CdZn2S2Te (space group P3m1), (11-20) plane strained biaxially by +1% / PBEsol / atomic volume 24 Å³/atom
tungstic oxide (WO3) (space group P4/nmm), (100) plane strained biaxially by -1.5% / PBEsol / atomic volume 14 Å³/atom [experiment: unstrained WO3 (P4/nmm): volume 13.83 Å³/atom (diffraction)]
1:2 ordered perovskite barium magnesium niobium oxide, at 10 gigapascals / r2SCAN / atomic volume 13 Å³/atom [experiment: Ba3MgNb2O9 (P-3m1) at ambient pressure: volume 13.65 Å³/atom (diffraction)]
Au5Sn (space group R32), -0.75% biaxial strain in the (0001) plane / PET-OMat-S (machine-learned potential) / atomic volume 19 Å³/atom [experiment: unstrained Au5Sn (R32): volume 17.88 Å³/atom (diffraction)]
Zr2N (space group P42/mnm), (001) plane strained biaxially by -1.5% / PET-OMat-S (machine-learned potential) / atomic volume 16 Å³/atom
Janus PtSSe (space group P3m1) / PBE+D3(BJ) / atomic volume 18 Å³/atom
PbGePBr (space group Pmn21), (010) plane strained biaxially by -2% / rev-vdW-DF2 / atomic volume 25 Å³/atom
In3Ga2P2As3 (space group R3m) / rev-vdW-DF2 / atomic volume 26 Å³/atom